Calculated properties

crystal	space group	system	theory	remark	result	measured
InSe	-	free-standing 2D crystal	DFT (PBEsol)	-	a-axis length 3.995 Å; average nearest-neighbor distance ⟨dNN⟩ 2.640 Å; thickness t measured between outermost atomic centres 5.345 Å; minimum first-shell coordination distance d_min of In 2.640 Å; longest In–neighbour distance in the first coordination sphere 2.776 Å	-
PdPtNi6	No. 25	-	PET-OMat-S (machine-learned potential)	-	atomic volume 12 Å3/atom	-
Y4Pd4AlBi	P4/m	-1.5% uniaxial strain along [100]	DFT (PBE)	-	atomic volume 22 Å3/atom	-
LiBaLuTeO6	F-43m	on the lattice of LiBaPrTeO6	HSE03	-	calculated lowest direct bandgap 3.998 eV	-
PrAu2Cd	No. 225	+2.25% biaxial strain in the (001) plane	DFT (r2SCAN)	not the ground state	D(E) averaged from about 0.2 eV below to about 0.2 eV above EF 1.249 states/eV per atom; average band velocity magnitude at EF 3.050 10⁵ m/s; spin polarization near EF 54.48 %; largest local spin magnetic moment μ_spin 2.018 μ_B	-
HfMoN	No. 156	-	SevenNet-l3i5 (machine-learned potential)	-	formation energy from the elements -0.7 eV/atom	-
WCrO6	-	free-standing 2D crystal, on the lattice of WMoO6	DFT (PBE)	doubtful	VBM depth below vacuum 8.9 eV	-
cubic SrTiO3	Pm-3m	-1.5% biaxial strain in the (111) plane	PET-MAD-S 1.6 (machine-learned potential)	-	atomic volume 12 Å3/atom	unstrained SrTiO3 (Pm-3m): volume = 11.91 Å³/atom (diffraction)
Rb2InCuCl6	No. 225	+1.2% biaxial strain in the (001) plane	DFT (r2SCAN)	-	atomic volume 26 Å3/atom	-
TiTa	No. 221	-	DFT (r2SCAN)	-	formation energy from the elements 0.1 eV/atom	-
B2 NiTi	No. 221	-	DFT (PBEsol)	-	atomic volume 13 Å3/atom	NiTi (P21/m): volume = 13.70 Å³/atom (diffraction)
HfMoCN	No. 156	-	SCAN	doubtful: it includes the strain energy of another functional's geometry	formation energy from the elements -0.6 eV/atom	-
LiNbCl6	No. 148	-	DFT (PBE)	-	atomic volume 25 Å3/atom	-
AuV3O8	No. 11	-	PBE+U	-	formation energy from the elements -2.0 eV/atom	-
Co3Pt3Ni2	No. 160	-	revPBE	-	D(E) averaged from about 0.2 eV below to about 0.2 eV above EF 1.215 states/eV per atom; spin polarization near EF -67.99 %; largest local spin magnetic moment μ_spin 1.952 μ_B	-
SnGeSi4O12	No. 5	-1% biaxial strain in the (001) plane	mBJ	-	calculated lowest direct bandgap 5.778 eV	-